compound	space group	case	method	remark	volume [Å³/atom]	observed
Ca2SrP2O8	R-3m	-	PET-OMAD-S (machine-learned potential)	-	11.7	-
tetragonal ScTaO4	P-4m2	-	r2SCAN	-	10.6	-
trigonal LiMo3Se6	P-3m1	-	GFN1-xTB (tight binding)	doubtful: it relaxed to a cell whose proportions differ from the given one's by over 8%	18.6	-
δ-TiH2	Fm-3m	-	PBEsol	-	7.0	volume = 7.42 Å³/atom (diffraction)
Cu2SnS3	Cm	-	SevenNet-l3i5 (machine-learned potential)	-	20.6	Cu2SnS3 (Cc): volume = 20.06 Å³/atom (293 K, diffraction)
LiGaO2	Pna21	+1% biaxial strain in the (010) plane	PET-OMat-S (machine-learned potential)	-	11.3	unstrained LiGaO2 (Pna21): volume = 10.75 Å³/atom (diffraction)
Cs3PtF5	P4/mbm	-	MACE-MPA-0 (machine-learned potential)	-	24.3	-
C2Ge3Si3	Cm	-	GFN1-xTB (tight binding)	-	16.9	-
hexagonal HgS	P63mc	+0.75% (0001) biaxial strain	Stillinger-Weber (force field)	-	25.3	unstrained HgS (F-43m): volume = 25.05 Å³/atom (diffraction)
Cu3Al	Pmmn	-0.5% biaxial strain in the (010) plane	PBE	-	12.5	-
orthorhombic ZnAs	Pbca	ε_[010] = +1.2%, uniaxial	PBE	-	20.2	unstrained ZnAs (Pbca): volume = 19.46 Å³/atom (100 K, diffraction)
monoclinic SiC	Cm	-	GFN1-xTB (tight binding)	-	11.2	SiC (R3m): volume = 10.36 Å³/atom (diffraction)
cubic MnPdNiGe	F-43m	-	PET-OMat-S (machine-learned potential)	-	13.7	-
TiHfO4	Cmmm	-1.6% biaxial strain in the (001) plane	LDA	-	10.9	-
trigonal In5BN6	P3m1	-	r2SCAN	-	14.2	-
rhombohedral SnO2	R32	-	PBE	-	27.0	SnO2 (P42/mnm): volume = 11.92 Å³/atom (diffraction)
monoclinic ordered RuNi3Ge0.5Si1.5	Pm	-	PBEsol	-	11.5	-
tetragonal ordered InAs0.25Sb0.75	P-4m2	-	r2SCAN	-	33.5	-
ReSTe	P-6m2	-	rev-vdW-DF2	-	21.1	ReSTe (F-43m): volume = 21.11 Å³/atom (296 K, diffraction)
tetragonal BaPbHf2O6	P4/mmm	-	SevenNet-l3i5 (machine-learned potential)	-	14.6	-
Ta5MoN6	P-6m2	-1.2% biaxial strain in the (0001) plane	PET-MAD-S 1.6 (machine-learned potential)	-	10.4	-
orthorhombic Na3Sb	Pmm2	under an applied pressure of 1 GPa	LDA	-	25.6	Na3Sb (P63/mmc) at ambient pressure: volume = 29.48 Å³/atom (diffraction)
tetragonal Au2PdIn	P4/mmm	-1% (001) biaxial strain	PBEsol	-	17.0	-
sinoite (Si2N2O)	-	-	PBE	-	12.1	volume = 11.76 Å³/atom (diffraction)
orthorhombic V2TaMoO8	Cmmm	ε_[100] = -2.25%, uniaxial	SevenNet-l3i5 (machine-learned potential)	-	11.3	-
monoclinic ordered MnSe0.5Te0.5	P2/m	ε_[001] = +1.5%, uniaxial	PBE	-	22.1	-
rock-salt AgF	Fm-3m	-	PET-OMAD-S (machine-learned potential)	-	14.5	volume = 14.89 Å³/atom (diffraction)
InGa2P3	Imm2	-	PET-MAD-S 1.6 (machine-learned potential)	-	21.9	-
LiY2Pt	Fm-3m	-	SCAN	-	21.5	-
monoclinic InAl3NAs3	Cm	-	PBEsol	-	20.1	-
Ga2AlPAs2	Cm	-2% biaxial strain in the (001) plane	PBEsol	-	21.3	-
rhombohedral LiSbSe2	R-3m	-	PET-MAD-S 1.6 (machine-learned potential)	-	23.2	-